DFT results

Si2C3 (Imma), +1.6% biaxial strain in the (010) plane by r²SCAN+D3(BJ)-ATM (remark: doubtful: the k-mesh, or the interpolation on it, may be too coarse) → D(E) averaged from about 0.2 eV below to about 0.2 eV above EF 0.208 states/eV per atom
tetragonal MgCu2Ga (I-4m2) by GGA-PBEsol → E_f -0.09 eV atom⁻¹
Hf2Ta2S5Se3 (P3m1), at 1.5 GPa by r²SCAN-L → calculated E_gap 0.00 eV
cubic FeSi2 (iron disilicide) (Fm-3m), (111) biaxial strain, ε = +0.5% by MS-B86bl → average volume per atom 12.9 Å3/atom [lab value: unstrained FeSi2 (P4/mmm): volume = 12.47 Å³/atom (diffraction)]
cubic Co (cobalt) (Fm-3m) by MGGAC → D(E) averaged from about 0.2 eV below to about 0.2 eV above EF 0.591 states/eV per atom, mean Fermi velocity ⟨vF⟩ 5.433 10⁵ m/s, spin polarization near the Fermi level -58.10 %, largest on-site spin moment 1.888 Bohr magnetons [lab value: Co (cubic close-packed (fcc), nanocrystalline, Fm-3m): ordered moment = 1.8 μB (film, 21.6 nm, for Co, 300 K, SQUID magnetometry)]
CoPt (P-3m1) by GGA-PBEsol → D(E) averaged from about 0.2 eV below to about 0.2 eV above EF 0.717 states/eV per atom, mean Fermi velocity ⟨vF⟩ 4.855 10⁵ m/s, spin polarization near the Fermi level -45.07 %, largest on-site spin moment 1.840 Bohr magnetons, orbital moment of the most magnetic element 0.081 Bohr magnetons [lab value: CoPt (CuAuI type, P4/mmm): ordered moment = 1.6 μB (for Co, ordered)]
tetragonal BaNi2As2 by LDA (VWN) → D(E) averaged from about 0.2 eV below to about 0.2 eV above EF 0.772 states/eV per atom
cubic potassium tantalate by B3LYP → Poisson's ratio (Voigt–Reuss–Hill average) 0.232, longitudinal wave speed cL in a polycrystal 7.392 km/s, S-wave velocity of the polycrystalline material 4.364 km/s, elastic Debye temperature θD 613.0 K [lab value: Poisson's ratio = 0.27, Debye temperature = 311 K (single crystal)]
Zr2FeGaC (P4/mmm) by HSE06 (remark: not the ground state) → calculated E_gap 0.00 eV
monoclinic ordered In0.5Ga0.5BAs2 (Cm) by r²SCAN-L → average volume per atom 19.1 Å3/atom
tetragonal VRh2 (I4/mmm), lattice parameters set to CrRh2 values by r²SCAN+rVV10 → D(E) averaged from about 0.2 eV below to about 0.2 eV above EF 1.028 states/eV per atom, mean Fermi velocity ⟨vF⟩ 4.379 10⁵ m/s
cubic Ba2PbTiO6 (Fm-3m), (001) biaxial strain, ε = +1% by PET-OMAD-S (machine-learned potential) → average volume per atom 14.2 Å3/atom